| Formula | Symmetry | System | Method | Remark | Result | expt. |
|---|---|---|---|---|---|---|
| zinc-blende ZnS | F-43m | +0.75% shear strain between [001] and [110] | PBEsol | - | mean distance to the nearest neighbour 2.318 Å; shortest distance from S to its first shell of neighbours 2.318 Å; longest distance from S to its first shell of neighbours 2.323 Å | - |
| vacancy-ordered double perovskite rubidium hexachlorostannate | Fm-3m | - | AM05 | - | volume 30.4 Å³ per atom | volume = 28.94 Å³/atom (diffraction) |
| cubic rubidium hexafluorosilicate | - | -0.5% axial strain in the [001] direction | PBE | - | mean electron mass 0.55 electron masses | - |
| Cd4SeSTe2 | P4/mmm | - | PBEsol | - | energy of formation -0.31 eV per atom | - |
| orthorhombic magnesium germanium nitride | - | - | PET-OMat-S (machine-learned potential) | - | volume 12.1 Å³ per atom | - |
| In3Al3P3Sb2As | Aem2 | - | r2SCAN | doubtful: the gap is so narrow that the bands may be inverted | mean electron mass 0.33 electron masses | - |
| Ag2ScAlO4 | P-3m1 | - | PBE | - | volume 12.7 Å³ per atom | - |
| Ca2YNbO6 | Cc | - | r2SCAN | - | calculated smallest direct gap 3.893 eV | - |
| alpha-zirconium | P63/mmc | - | PET-OMAD-S (machine-learned potential) | without LO-TO splitting | top optical phonon 161 cm⁻¹ | - |
| fluorite-type barium fluoride | - | - | PBEsol | - | volume 19.5 Å³ per atom | volume = 19.86 Å³/atom (diffraction) |
| spinel Sn3N4 | Fd-3m | at 6 GPa | PBE | - | volume 13.2 Å³ per atom | - |
| Sm2TiAlO6 | P4/mmm | - | SCAN | - | calculated band gap 0.00 eV | - |
| Cd3ZnCl8 | - | sheet | r2SCAN | - | calculated smallest direct gap 4.974 eV | - |
| Mo2SSe3 | P-3m1 | P-3m1 chemical order, 20% hetero-pairs | GFN1-xTB (tight binding) | doubtful: it relaxed to a cell whose proportions differ from the given one's by over 8% | energy relative to the P3m1 order 1.737 meV/atom | - |
| MoSe2 (molybdenum diselenide) | - | nanosheet | PBE | - | mean distance to the nearest neighbour 2.543 Å; height between the outermost atoms 3.340 Å; lattice constant a 3.321 Å; mean distance from the Se site to its 3 nearest neighbours 2.543 Å | - |
| BaSb2O6 | P-31m | +2.4% biaxial strain in the (0001) plane | PW91 | - | energy relative to the unstrained cell 13.28 meV/atom; mean in-plane stress, positive in tension 5.170 GPa | - |
| NiCu3 | C2/m | (001) plane strained biaxially by +2.25%, remaining dimensions unchanged | EAM (force field) | - | energy relative to the unstrained cell 11.62 meV/atom; mean in-plane stress, positive in tension 6.790 GPa | - |
| CaB2SnO6 | R-3 | at 12 GPa | PBEsol | - | change in volume -8.049 % | - |
| Fe4STe3 | I4mm | pressure: 12 GPa | PBE+D3(BJ) | - | density of states within about 0.2 eV of the Fermi level 0.657 states/eV per atom; spin polarisation near the Fermi level -1.51 %; largest spin moment on one atom 1.811 μB | - |
| Mg2Cd4S3Se3 | P3m1 | pressure: 2 GPa | GLLB-SC | - | hole mass (harmonic mean over directions) 0.497 m_e | - |
| Al2AsSb | R3m | - | PBE+D3(BJ) | - | volume 25.8 Å³ per atom | - |
| GeSi3 | R3m | biaxial ε∥ = -2%, (0001) plane | PBEsol | without LO-TO splitting | top optical phonon 510 cm⁻¹ | Si0.75Ge0.25 (diamond-type random alloy, Fd-3m): highest zone-centre phonon = 502 cm⁻¹ (film, 300 K, Raman scattering) |
| ZrTiO4 (zirconium titanate) | I-4m2 | -2.4% axial strain in the [110] direction | PBEsol | - | lattice constant a 3.857 Å; lattice constant c 10.22 Å; density 4.439 g/cm³; mean distance to the nearest neighbour 1.974 Å; shortest distance from Ti to its first shell of neighbours 1.965 Å; longest distance from Ti to its first shell of neighbours 1.967 Å | unstrained ZrTiO4 (orthorhombic, Pbcn): density = 5.06 g/cm³ |
| Ni3TeO6 (nickel orthotellurate) | R3 | (0001) plane strained biaxially by +2%, remaining dimensions unchanged | SevenNet-0 (machine-learned potential) | - | energy relative to the unstrained cell 8.337 meV/atom; mean in-plane stress, positive in tension 6.038 GPa | - |